First-principles data

NbTa2C3(10-10) surface (P-3m1), 13.7-Å-thick slab
functional: DFT (PBEsol)
density of states within about 0.2 eV of the Fermi energy: 0.309 states/eV per atom

cubic AlN(110) surface (F-43m), 4.6-Å-thick slab
functional: HSE06@PBE
calculated smallest direct gap: 3.465 eV
measured: AlN (F-43m): smallest direct gap 5.93 eV (film, spectroscopic ellipsometry)

BiSb3Se4Te2 (Pm)
functional: PBE+D3(BJ)
remark: doubtful: the gap is so narrow that the bands may be inverted
electron effective mass: 0.12 m0

PbBaS2O8 (Pmc21), neutral missing S atom (site 2 of 2), pure-element reservoirs, 24-atom supercell
functional: SevenNet-0 (machine-learned potential)
defect formation energy: 8.6 eV

WC-type MoN(11-20) surface, 7.2-Å-thick slab
functional: DFT (PBE)
work function φ: 4.3 eV
measured: MoN (phase not stated): work function 5.33 eV (capacitor top electrode material)

ZnKP (P63/mmc), ε_biaxial = -1%, strain plane (0001)
functional: HSE06@PBE
calculated max. energy gap near EF: 1.641 eV
calculated energy gap between occupied and unoccupied states: 1.641 eV

In2PAs(11-20) surface (P3m1), 4.3-Å-thick slab
functional: WC
calculated band gap: 1.9 eV

CoFe, (110) film, approximately 8 Å thick, with Ni on the outermost Co sites
functional: DFT (PBE)
magnetic moment: 2.0 μB/atom

Mo2S3Se (P21/m)
functional: PET-MAD-S 1.6+D3(BJ) (machine-learned potential)
atomic volume: 19 Å3/atom

Al2PAs (P-4m2), neutral missing As atom, supercell of 64 atoms
functional: DFT (PBEsol)
average outward movement of the atoms coordinating the defect site: -0.299 Å
maximum displacement of a host atom from its unrelaxed position: 0.375 Å

AlIn2Sc4N7 (R3m), neutral missing In atom (site 2 of 2), supercell of 42 atoms
functional: DFT (PBEsol)
remark: doubtful: the moment doesn't fit the electron count, so bands are partly filled on this k-mesh
total spin moment ms of the cell: 1.39 Bohr magnetons
maximum local spin moment: 0.286 Bohr magnetons

Pb6S5Se (P-3m1)
functional: HSE06@PBE
calculated band gap: 0.8 eV